{"formula": "Cr1 O2", "sg": "Pmmn, orthorhombic", "xc": "PBE", "volume [Å³ per atom]": 12.3, "observed": "Cr1 O2 (P42/mnm): volume = 9.50 Å³/atom (diffraction)"}